## Ti2NbO6 in No. 164
GGA-PBE results
crystallographic density Dx: 5.349 g/cm³
mean NN distance: 2.053 Å
length of lattice vector a: 3.492 Å
lattice parameter c: 8.365 Å
mean distance between the titanium site and the 8 closest atoms: 2.130 Å

## In2Sc5YN8 in No. 160, +4.5% [11-20] uniaxial strain, lateral dimensions fixed
GGA-PBE results
hole effective mass (harmonic mean over directions): 0.586 m_e
E_strain: 25.59 meV/atom
uniaxial stress σ (positive in tension): 14.14 GPa

## Sn6Mn6Zr in No. 191
LDA results
magnetic moment per atom: 1.0 μ_B/atom

## Ta2ZrMgO8 in No. 8, (001)-plane biaxial strain: +1%
GGA-PBE results
E_strain: 2.160 meV/atom
average in-plane normal stress (+ tensile, − compressive): 2.855 GPa

## InScN2 in P3m1, -1% uniaxial strain along [1-100]
MACE-MPA-0+D3(BJ) (machine-learned potential) results
E_strain: 0.566 meV/atom
uniaxial stress σ (positive in tension): -1.213 GPa

## Pb2HfTiS6 in Pmm2, at 2 GPa
GGA-PBE results
remark: doubtful
conduction-band effective mass: 0.47 m_e

## Sn3HfS8 in No. 166, (0001)-plane biaxial strain: +1%
PET-OMAD-S (machine-learned potential) results
E_strain: 1.442 meV/atom
average in-plane normal stress (+ tensile, − compressive): 0.964 GPa

## FeSe (iron(II) selenide), sheet
PET-OMat-S (machine-learned potential) results
lowest q = 0 optical phonon frequency ν_opt (minus sign if imaginary): 130.7 cm⁻¹

## MgEu in Pm-3m, -3% uniaxial strain along [001], other dimensions held
GGA-PBE results
⟨vF⟩: 2.267 10⁵ m/s
largest single-site spin moment (m_max): 6.604 μ_B
E_strain: 3.976 meV/atom
uniaxial stress σ (positive in tension): -1.055 GPa

## Ta2LiKO6 in No. 146
GGA-PBEsol results
crystallographic density Dx: 5.546 g/cm³
mean NN distance: 2.010 Å
length of lattice vector a: 5.310 Å
lattice parameter c: 18.54 Å
mean distance between the potassium site and the 6 closest atoms: 2.748 Å

## Si3P4 in P63/m
GGA-PBE results
length of lattice vector a: 9.799 Å
lattice parameter c: 3.685 Å
crystallographic density Dx: 2.256 g/cm³
mean NN distance: 2.259 Å
shortest P–neighbor distance in the first coordination shell: 2.254 Å
longest P bond length in the first coordination shell: 2.268 Å

## GaVO4 (gallium vanadate) in No. 65
LAK results
conduction-band effective mass: 0.85 m_e

## La (lanthanum) in No. 225, P = 8 GPa
MACE-MPA-0 (machine-learned potential) results
compression modulus: 66 GPa
experimental value: La (dhcp, P63/mmc) at ambient pressure: bulk modulus 24.3 GPa

## Ni2CoSi6 in No. 164, +1.2% [0001] uniaxial strain
GGA-PBEsol results
remark: doubtful
E_strain: 1.703 meV/atom

## Ni3PtCo3 in No. 160, +1% [0001] uniaxial strain
PET-OMat-S (machine-learned potential) results
E_strain: 1.163 meV/atom
uniaxial stress σ (positive in tension): 3.120 GPa

## HfGeO4 in I41/a, +1.5% uniaxial strain along [110]
GGA-PBE results
volume: 11 Å^3/atom
experimental value: unstrained HfGeO4 (I41/a): volume 10.34 Å³/atom (diffraction)

## Hg2TeO3 (mercury(I) tellurite) in No. 28
PBE+D3(BJ) results
hole effective mass (harmonic mean over directions): 0.783 m_e

## CaF2-type nickel disilicide, -1.5% [001] uniaxial strain
RPBE results
D(E) averaged from about 0.2 eV below to about 0.2 eV above EF: 0.303 states/eV per atom
⟨vF⟩: 6.785 10⁵ m/s
E_strain: 0.436 meV/atom
uniaxial stress σ (positive in tension): -0.769 GPa

## WMoO5 in Amm2
MACE-MPA-0 (machine-learned potential) results
volume: 14 Å^3/atom

## Cd5Se2Te3 in I-4m2, at 4 GPa
GGA-PBEsol results
conduction-band effective mass: 0.07 m_e

## Au2KRb in No. 225, P = 1 GPa
MACE-MPA-0 (machine-learned potential) results
volume: 32 Å^3/atom

## SnAu2S3 in No. 44
GGA-PBEsol results
crystallographic density Dx: 7.280 g/cm³
mean NN distance: 2.408 Å
length of lattice vector a: 4.221 Å
unit-cell parameter b: 11.75 Å
lattice parameter c: 5.601 Å
mean distance between the sulfur site and the 4 closest atoms: 2.489 Å

## Ca3WO6 (tricalcium tungstate) in No. 148, (0001)-plane biaxial strain: +1%
GGA-PBEsol results
theoretical smallest valence-to-conduction band gap at the same k-point: 3.358 eV

## NbGe2 (niobium digermanide) in No. 139, starting from the MoSi2-type structure
PET-OMAD-S (machine-learned potential) results
Voigt–Reuss–Hill shear modulus: 94.70 GPa
aggregate Young's modulus Y (VRH): 231.3 GPa
energy relative to the Fddd phase: 81.72 meV/atom
Poisson's ratio (Hill): 0.221
longitudinal wave velocity of the polycrystalline aggregate: 5.660 km s⁻¹
isotropic aggregate VS: 3.386 km s⁻¹

## GeSi4 in No. 160, -1% [0001] uniaxial strain
GFN1-xTB (tight binding) results
E_strain: 0.953 meV/atom
uniaxial stress σ (positive in tension): -1.350 GPa

## BaTiO3 (BTO) in No. 20, +2.4% (001) biaxial strain, out-of-plane dimension fixed
GGA-PBE results
hole effective mass (harmonic mean over directions): 1.673 m_e

## Si2GeO6 in No. 5, (010)-plane biaxial strain: -1.6%
GGA-PBE results
lowest q = 0 optical phonon frequency ν_opt (minus sign if imaginary): 116.9 cm⁻¹

## VTa2Si6 in No. 21
optB88-vdW results
remark: doubtful: it includes the strain energy of another functional's geometry
enthalpy of formation: -0.3 eV/atom

## AlTaO4 in Cmmm
GGA-PBE results
volume: 11 Å^3/atom
experimental value: AlTaO4 (C2/m): volume 11.73 Å³/atom (diffraction)

## TiSnPb2O6 in No. 25, (001)-plane biaxial strain: -1.6%
GGA-PBE results
length of lattice vector a: 3.813 Å
unit-cell parameter b: 7.623 Å
lattice parameter c: 5.101 Å
crystallographic density Dx: 7.582 g/cm³
mean NN distance: 2.036 Å
shortest Ti–neighbor distance in the first coordination shell: 1.742 Å

## B1 strontia
WC results
conduction-band effective mass: 0.49 m_e
experimental value: electron mass 0.77 m_e (polaron, Hall mobility)

## BaTiSe3 (barium titanium selenide) in No. 38
MACE-MPA-0 (machine-learned potential) results
enthalpy of formation: -1.4 eV/atom